Computed values

crystal & symmetry & case & experiment & method & remark & result \\
\hline
Fe2Li2CS & #99 & - & - & PBEsol & - & density of states within about 0.2 eV of the Fermi energy 0.508 states/eV per atom \\
V2NiMnO7 & #5 & - & - & PBE & not the ground state & volume 12.2 Å3/atom \\
NbRuCoAl & P4mm & -2.4% biaxial strain in the (001) plane & - & r2SCAN & - & volume 13.5 Å3/atom \\
TaZr2P3 & I4/mmm & - & - & PET-OMat-S (machine-learned potential) & - & G_H 70.37 GPa; isotropic Young's modulus in the Voigt–Reuss–Hill (VRH) scheme 182.2 GPa; elastic modulus C11 233.7 GPa; elastic modulus C12 156.0 GPa; elastic modulus C13 50.17 GPa; elastic modulus C33 348.9 GPa \\
CSi3 & #156 & ε_biax = +2.4% in the (0001) plane & - & GFN1-xTB (tight binding) & - & volume 16.8 Å3/atom \\
La2YAl3O9 & P-3m1 & - & - & r²SCAN+D3(BJ)-ATM & - & bulk modulus B 218 GPa \\
InB6P7 & #42 & - & - & PBE+D3(BJ) & - & volume 16.7 Å3/atom \\
ordered NbW0.5Mo0.5Se4 & #25 & - & - & rev-vdW-DF2 & doubtful & density of states within about 0.4 eV of the Fermi energy 0.489 states/eV per atom \\
ordered In0.75Ga0.25Se & #156 & - & - & SevenNet-l3i5+D3(BJ) (machine-learned potential) & - & volume 28.5 Å3/atom \\
ordered Mg0.6Zn0.4S & #71 & - & - & PBE+D3(BJ) & doubtful & average electron effective mass 0.33 m_0 \\
ordered Na0.25Li0.75H2N & #5 & pressurized to 4.5 GPa & - & PBEsol & - & hole effective mass (harmonic mean over directions) 3.338 m_0 \\
ZnAu3 & #221 & at the lattice parameters of Au3Cd & - & PBEsol & - & density of states within about 0.2 eV of the Fermi energy 0.333 states/eV per atom \\
Ruddlesden-Popper Sr2SnO4 & I4/mmm & +2% biaxial strain in the (100) plane & unstrained Sr2SnO4 (Cmce): optical gap 4.6 eV (roughly, at an unstated temperature, by optical absorption) & B3LYP & - & calculated smallest valence-to-conduction band gap at the same k-point 4.943 eV \\
Bi2CuS4 & - & nanosheet & - & r2SCAN & - & calculated E_gap 0.00 eV \\
FePI & #31 & - & - & MACE-MPA-0 (machine-learned potential) & doubtful: it relaxed to a cell whose proportions differ from the given one's by over 8% & volume 19.5 Å3/atom \\
CuMnP & #189 & - & - & rev-vdW-DF2 & - & net magnetization 0.82 μ_B/atom \\
Al2GaAs3 & #156 & (0001) plane strained biaxially by +2.4%, remaining dimensions unchanged & - & PBEsol & - & lowest ω_opt(Γ) (< 0 if imaginary) 59.79 cm-1 \\
Ga2InYO6 & #164 & ε_biax = +3% in the (0001) plane & - & HSE06@PBE & - & calculated smallest valence-to-conduction band gap at the same k-point 3.609 eV \\
Al2SrSi2 & #164 & - & a = 4.19, c = 7.429 Å (trigonal CaAl2Si2-type, powder XRD) & PBE & - & lattice constant a 4.210 Å; length of lattice vector c 7.447 Å; density 2.873 g/cm^3; average distance from each atom to its closest neighbor 2.668 Å \\
ZrAl2BaO6 & #155 & - & - & PBE & - & lattice constant a 5.402 Å; length of lattice vector c 13.32 Å; density 5.604 g/cm^3; average distance from each atom to its closest neighbor 2.017 Å; minimum first-shell distance around Ba 2.514 Å; largest Ba–ligand distance in the first coordination shell 2.888 Å \\
face-centered cubic Ag & - & - & shear modulus 30.3 GPa (293 K, isotropic aggregate), Young's modulus 75 GPa (annealed), C11 122.2 GPa (fcc, single crystal, 298 K, adiabatic), C12 93.7 GPa (single crystal, 300 K, adiabatic) & optB88-vdW & - & density of states within about 0.2 eV of the Fermi energy 0.267 states/eV per atom; mean Fermi velocity ⟨v_F⟩ 14.37 10⁵ m/s; G_H 29.72 GPa; isotropic Young's modulus in the Voigt–Reuss–Hill (VRH) scheme 81.41 GPa; elastic modulus C11 122.1 GPa; elastic modulus C12 94.75 GPa \\
In6N5P & #156 & - & - & PET-OMAD-S (machine-learned potential) & - & elastic modulus C44 36.70 GPa \\
TiNi2Al & Fm-3m & - & - & r2SCAN & - & volume 12.5 Å3/atom \\
LiNi & #221 & - & - & PBE & - & volume 11.2 Å3/atom \\